DFT results

Calculations on WTiB2 (Amm2, no. 38) with r²SCAN yield a ΔEf of -0.82 eV/atom.
Calculations on PbSeBr6 (R-3, no. 148) with r2SCAN+rVV10 yield a ΔEf of -0.42 eV/atom.
Calculations on RbK4Cl5 (Pmmm) with r2SCAN+rVV10 yield a ΔEf of -2.24 eV/atom.
Calculations on TaBa2O3N (Cmc2_1, no. 36) with r²SCAN yield a ΔEf of -2.75 eV/atom.
Calculations on MnMg2P2 (Fdd2, no. 43) with r²SCAN yield a ΔEf of -0.64 eV/atom.
Experimentally, PbO2 (P42/mnm) has a formation enthalpy of -277.4 kJ/mol (tetragonal, 298 K). Calculations on plattnerite (lead(IV) oxide) with GGA-PBE yield a ΔEf of -0.79 eV/atom.
With r2SCANh, we obtain for PtNaKH4 (Pmmm, no. 47) a ΔEf of -0.47 eV/atom.
With GGA-PBE, we obtain for NdBaB8 (Cmmm, no. 65) a ΔEf of -0.33 eV/atom.
With r2SCAN+rVV10, we obtain for Na2Zn(PO4)(OH) (P21/c) a ΔEf of -2.11 eV/atom.
Calculations on GaFeCa2O5 (Ima2, no. 46) with r²SCAN yield a ΔEf of -2.53 eV/atom.
Calculations on Ru7U4Ge6 (Im-3m, no. 229) with r²SCAN yield a ΔEf of -0.58 eV/atom.
Calculations on NaC10 (Cmmm, no. 65) with r2SCAN+rVV10 yield a ΔEf of 0.02 eV/atom.
With r2SCAN+U, we obtain for Cr3Cs4Br2Cl10 (Cm, no. 8) a ΔEf of -1.76 eV/atom.
With GGA-PBE, we obtain for CsLuO2 (P63/mmc) a ΔEf of -2.57 eV/atom.
With r²SCAN, we obtain for lithium orthothiostannate (C2/c, no. 15) a ΔEf of -1.14 eV/atom.
Calculations on YCa2SbO6 (R3, no. 146) with r2SCANh yield a ΔEf of -2.93 eV/atom.
Calculations on Mg7Y2S10 (P-1, no. 2) with HSE yield a ΔEf of -1.76 eV/atom.
With r²SCAN, we obtain for CuAgRb2F6 (P4/mbm, no. 127) a ΔEf of -2.23 eV/atom.
Calculations on Fe3Ni2F10 (C2/m, no. 12) with r2SCAN+U yield a ΔEf of -2.43 eV/atom.
With GGA-PBE, we obtain for NpB2C (R-3m) a ΔEf of -0.29 eV/atom.
Calculations on Cr2LuLiO8 (I-4, no. 82) with r²SCAN yield a ΔEf of -2.32 eV/atom.
Calculations on AlCuTeSe (Pnma, no. 62) with GGA-PBE yield a ΔEf of -0.43 eV/atom.
Calculations on AgMn(SO4)2 (P-1) with r2SCAN+U yield a ΔEf of -1.50 eV/atom.
With GGA-PBE, we obtain for MgScAlS4 (I-4) a ΔEf of -1.37 eV/atom.
Calculations on ScCuS2 (P3m1, no. 156) with r2SCAN+D4 yield a ΔEf of -1.51 eV/atom.
Experiment gives CaSi (Cmcm) a formation enthalpy of -99.21 kJ/mol (powder, 298 K, Knudsen effusion mass spectrometry and microbalance). Calculations on CrB-type calcium monosilicide with r²SCAN yield a ΔEf of -0.61 eV/atom.
Calculations on MgCeN2 (R-3m, no. 166) with r²SCAN yield a ΔEf of -1.27 eV/atom.
With r²SCAN, we obtain for CaCoFe2O6 (C2) a ΔEf of -1.82 eV/atom.
When FeMgSi2O6 (hypersthene, Pbca) is measured, the formation enthalpy is -658.6 kcal/mol. Calculations on clinopyroxene FeMgSi2O6 (C2/c, no. 15) with r2SCAN+U yield a ΔEf of -2.80 eV/atom.
In experiments on VCl2 (P-3m1), the formation enthalpy is -452 kJ/mol, or -1.56 eV/atom (298 K). With r2SCAN+U, we obtain for 1T-vanadium dichloride a ΔEf of -1.62 eV/atom.
With r²SCAN, we obtain for OsAlBa2O6 (Fm-3m, no. 225) a ΔEf of -2.55 eV/atom.
Calculations on Li3(CN2)(N3) (Cm) with r²SCAN yield a ΔEf of -0.47 eV/atom.